Computed values

compound, symmetry, system, expt., theory, remark, result
HgZn2S3, #146, "As dopant on a S site (As_{S}) (site 2 of 4), 1 in 24", -, LDA, -, computed largest gap near E_F 0.682 eV; computed energy of the lowest unoccupied state relative to the highest occupied state 0.000 eV
Ga7Te10, #155, "Pd dopant on a Te site (Pd_{Te}) (site 5 of 5), 1 in 20", -, RS-DDH, -, computed largest gap near E_F 1.162 eV; computed energy of the lowest unoccupied state relative to the highest occupied state 1.162 eV
ZnSnSi2O7, #15, -, -, sX-LDA, -, computed largest gap near E_F 4.756 eV; computed energy of the lowest unoccupied state relative to the highest occupied state 4.756 eV
AgNCO, #63, -, optical gap = 4.0 eV (optical), GAM, -, computed largest gap near E_F 2.299 eV; computed energy of the lowest unoccupied state relative to the highest occupied state 2.299 eV
Cs3PS3, #160, "neutral P-on-S antisite (P_{S}), 28-atom cell", -, DD-RSH-CAM, -, computed largest gap near E_F 2.563 eV; computed energy of the lowest unoccupied state relative to the highest occupied state 2.563 eV; net spin magnetization integrated over the cell 1 μB; max. atomic spin moment m_s 0.191 μB
ordered In0.75Al0.25As0.5Sb0.5, #25, "P dopant on a Sb site (P_{Sb}) (next to 4 In), 1 in 8", -, HSE06, -, computed largest gap near E_F 0.572 eV; computed energy of the lowest unoccupied state relative to the highest occupied state 0.572 eV
Mg2Cr3GaS8, R-3m, "neutral Mg-on-Cr antisite, 28-atom cell", -, LDA, not the ground state, computed largest gap near E_F 0.300 eV; computed energy of the lowest unoccupied state relative to the highest occupied state 0.000 eV
Ca2CrN3, #2, -, -, MS-B86bl, -, computed largest gap near E_F 1.127 eV; computed energy of the lowest unoccupied state relative to the highest occupied state 1.127 eV
Al2In13Ga9Se24, #157, close pair, -, HSE12, -, computed largest gap near E_F 1.577 eV; computed energy of the lowest unoccupied state relative to the highest occupied state 1.577 eV
SnTi3O7, P21/m, -, -, r²SCAN+rVV10, -, computed largest gap near E_F 1.668 eV; computed energy of the lowest unoccupied state relative to the highest occupied state 1.668 eV
cubic CsCdCl3, -, "neutral vacant Cs site (Va_{Cs}), 35-atom cell", undoped CsCdCl3 (P63/mmc): optical gap = 4.75 eV (optical absorption), HSE06, -, computed largest gap near E_F 3.043 eV; computed energy of the lowest unoccupied state relative to the highest occupied state 0.000 eV
ordered GaSe0.5S0.5, -, "Bi dopant on a Se site (Bi_{Se}) in a sheet, 1 in 8", -, HSE06, -, computed largest gap near E_F 1.458 eV; computed energy of the lowest unoccupied state relative to the highest occupied state 0.578 eV; net spin magnetization integrated over the cell 1 μB; max. atomic spin moment m_s 0.255 μB